DFT results

## CaAuBiSe3 (P21/m), (100) surface, 15.1 Å film
HSE06 hybrid DFT results
electron affinity: 4.13 eV

## Ta2V3W (R-3m), neutral Ta vacancy, 24-atom cell
r2SCAN+D3(BJ)-ATM results
density of states within about 0.4 eV of the Fermi level: 0.931 states/eV per atom

## hexagonal Nb4SnC2S (P-6m2), (11-20) slab, 6.5 Å film
r2SCAN meta-GGA results
work function: 3.89 eV

## tetragonal HfTiZnGa (I-4m2), (100) slab, 4.1 Å film
PET-OMAD-S (machine-learned potential) results
surface energy: 1.69 J/m²

## orthorhombic Ba5In4S7Te4 (Imm2), gallium at the indium position (GaIn) (next to 2 S), 1 in 8
r2SCAN meta-GGA results
calculated widest gap near the Fermi level: 1.612 eV
calculated gap between filled and empty levels: 1.612 eV
measured: undoped Ba5In4S7Te4 (Imm2): band gap 2.13 eV (optical absorption edge)

## orthorhombic PtGeS (Pca2_1), (100) slab, 8.8 Å film
DFT (PBEsol) results
electron affinity: 4.74 eV

## Mg2PtSn (P4/mmm), Cu substituting for Pt, 1 in 8
MACE-MPA-0 (machine-learned potential) results
substitution energy: 1.53 eV

## rhombohedral NiAg2Al5 (R3m), (11-20) slab, 7.1 Å film
r2SCAN meta-GGA results
calculated band gap: 0.00 eV

## BaIr2Sn2 (Fddd), (010) surface, 11.5 Å film
HSE06 hybrid DFT results
work function: 3.67 eV

## triclinic Sc5O2 (P-1), molybdenum at the scandium position (MoSc) (site 3 of 3), 1 in 20
r2SCAN meta-GGA results
lattice constant a: 5.480 Å
lattice constant b: 6.113 Å
lattice constant c: 7.590 Å
mean distance from the doped site to its 3 nearest neighbours: 2.267 Å
change in volume per atom: -1.715 %

## trigonal RbLiSnCl6 (P312)
DFT (PBEsol) results
remark: doubtful
hole mass (harmonic mean over directions): 5.478 m_e

## BaSrTe2 (R-3m)
TM results
hole mass (harmonic mean over directions): 0.400 m_e

## trigonal Zr6FeSb2 (P31m), hafnium at the zirconium position (HfZr) (14-fold site), 1 in 18
r2SCAN+SOC results
density of states within about 0.4 eV of the Fermi level: 0.903 states/eV per atom

## orthorhombic Sn2Se3 (Pnma), (001) slab, 21.4 Å film
HSE06 hybrid DFT results
remark: doubtful: it includes the strain energy of another functional's geometry
surface energy: 0.04 J/m²

## rhombohedral ordered Ba0.5Sr0.25Ca0.25 (R3m), (11-20) slab, 4.2 Å film
r2SCAN meta-GGA results
mean distance to the nearest neighbour: 4.223 Å
distance between the film's outermost nuclei: 2.712 Å
shortest distance between two atoms: 4.073 Å

## tetragonal V4Cr3Ir (P4/mmm), zirconium at the vanadium position (Zr_{V}), 1 in 16
r2SCAN meta-GGA results
density of states within about 0.4 eV of the Fermi level: 0.600 states/eV per atom

## CuAlSSe (Cc), (010) surface, 11.5 Å film
r2SCAN meta-GGA results
electron affinity: 3.69 eV

## Pd6TeSe7 (Cm)
PET-MAD-S 1.6 (machine-learned potential) results
remark: doubtful: it includes the strain energy of another functional's geometry
formation energy: -0.26 eV per atom

## CrPO5 (P4/n), sheet, 1 layer
rVV10 results
electron affinity: 5.75 eV

## trigonal Sc2HfN3 (P-3m1), phosphorus at the nitrogen position (PN) (next to 3 Hf and 3 Sc), 1 in 12
r2SCAN+SOC results
substitution energy: 3.61 eV

## trigonal SrMnTeO6 (P312), neutral krypton interstitial defect (Kr_{i}), 27-atom cell
r2SCAN+rVV10 results
net spin moment of the cell: 9 μB
largest spin moment on one atom: 2.675 μB

## cubic NbRu2Al (Fm-3m), platinum at the aluminum position (PtAl), 1 in 8
r2SCAN+rVV10 results
density of states within about 0.4 eV of the Fermi level: 0.346 states/eV per atom

## monoclinic Ca2CdI6 (C2/m), 2D sheet, 2 layers
r2SCAN+D3(BJ)-ATM results
electron affinity: 3.69 eV

## monoclinic CuRu5Pt2Zn2 (C2)
r2SCAN meta-GGA results
volume: 13.7 Å³ per atom